r2SCAN+U+rVV10 predicts that FeAsO$_3$ (space group R$\bar{3}$, No. 148) has a ΔH$_f$ of -1.49 eV atom⁻¹. r2SCAN+rVV10 predicts that La$_2$AlSe$_5$ (space group P2$_1$/c, No. 14) has a net spin moment of 0.00 μB per atom. r2SCAN+rVV10 gives Ta$_2$Pt$_3$Te$_5$ (space group Pnma, No. 62) (NSP calculation) a theoretical density of 10.66 g/cm³, a cohesion energy of 5.19 eV atom⁻¹ and a total DOS at the Fermi energy of 0.146 per eV per atom. r²SCAN gives CaZn$_2$O$_3$ (space group Pmn2$_1$, No. 31) a cell volume per atom of 12.5 A^3/atom. r²SCAN gives Ag3Tc4O16 (space group P-4) (remark: the magnetic order is undecided) a net spin moment of 0.04 μB per atom. r2SCAN+U predicts that DyNiPtO$_4$ (space group C2, No. 5) (remark: 4f moments left out) has a maximum local magnetic moment of 0.66 Bohr magnetons and a saturation magnetic polarisation J$_s$ of 0.00 T. r²SCAN predicts that Co4Ni5 (space group I4/mmm) has a bulk elastic modulus of 223 GPa. r²SCAN predicts that MnCoIrSi (space group C2, No. 5) has a maximum local magnetic moment of 3.35 Bohr magnetons, a saturation magnetic polarisation J$_s$ of 0.00 T, an abs((N_↑ − N_↓)/(N_↑ + N_↓)) at E$_F$ of 0.00 % and a FM stabilisation energy against the most favourable competing order of -8 meV per magnetic atom. r2SCAN+U predicts that HfTiO$_4$ (space group P2$_1$/c, No. 14) has a ΔH$_f$ of -3.58 eV atom⁻¹. As measured, HfTiO4 (orthorhombic alpha-PbO2 type, disordered, Pbcn) has a formation enthalpy of -2034 kJ/mol (powder, 298 K, oxide-melt solution calorimetry with tabulated oxide enthalpies). r²SCAN predicts that FeGe2 (space group I4/mcm) has a bulk elastic modulus of 117 GPa. r²SCAN predicts that SrNb (space group Cmcm, No. 63) has a maximum local magnetic moment of 0.56 Bohr magnetons, a saturation magnetic polarisation J$_s$ of 0.00 T, an abs((N_↑ − N_↓)/(N_↑ + N_↓)) at E$_F$ of 0.00 % and a FM stabilisation energy against the most favourable competing order of -8 meV per magnetic atom. HSE gives Y3ScP4 (space group R3m) a theoretical E$_{gap}$ of 0.07 eV. r²SCAN predicts that GdSbO$_3$ (space group Pnma, No. 62) has a shear modulus of elasticity of 26 GPa and a Young's modulus of elasticity of 73 GPa. r²SCAN gives MnFe$_3$N$_4$(112) surface (space group I$\bar{4}$2m, No. 121) a surface energy γ of 1.32 J/m². r2SCAN+U predicts that Ge$_4$Mo$_2$O$_9$ (space group Pbam, No. 55) has a net spin moment of 0.00 μB per atom. r²SCAN predicts that SrTe (space group P6$_3$/mmc, No. 194) has a net spin moment of 0.00 μB per atom. GGA-PBEsol predicts that L12 Fe$_3$Ge has a cell volume per atom of 11.5 A^3/atom. Experimentally, Fe3Ge (P63/mmc) has a volume of 12.21 Å³/atom (diffraction). r²SCAN gives InGeO (space group P42/mcm) a ΔH$_f$ of -1.01 eV atom⁻¹. r²SCAN predicts that FePd$_2$Au (space group P4/mmm, No. 123) has a net spin moment of 0.00 μB per atom. HSE gives Zn$_7$Be$_4$Si$_5$B$_2$O$_{24}$ (space group P1, No. 1) a theoretical direct band gap of 5.41 eV, a theoretical density of 3.96 g/cm³ and an energy above the convex hull of competing phases of 57 meV/atom. r²SCAN gives Ag2OF (space group P21/c) a ΔH$_f$ of -0.64 eV atom⁻¹. HSEsol predicts that WO$_3$ (space group P6$_3$cm, No. 185) has a theoretical direct band gap of 3.31 eV, a bandgap calculated with spin–orbit coupling (SOC) of 3.18 eV, a theoretical density of 6.53 g/cm³ and an energy above the convex hull of competing phases of 7 meV/atom. In the lab, WO3 (P21/c) shows a smallest direct gap of 3.5 eV (direct optical gap, photoelectrochemical), a band gap of 2.8 eV (n-type) and a density of 7.16 g/cm³. r²SCAN predicts that BaCrHfO$_6$ (space group P1, No. 1) has a net spin moment of 0.00 μB per atom. r²SCAN predicts that monoclinic BaCoTe3 (space group P21/c) (remark: the magnetic order is undecided) has a maximum local magnetic moment of 1.39 Bohr magnetons, a saturation magnetic polarisation J$_s$ of 0.07 T, an abs((N_↑ − N_↓)/(N_↑ + N_↓)) at E$_F$ of 97 % and a FM stabilisation energy against the most favourable competing order of 0.0 meV per magnetic atom.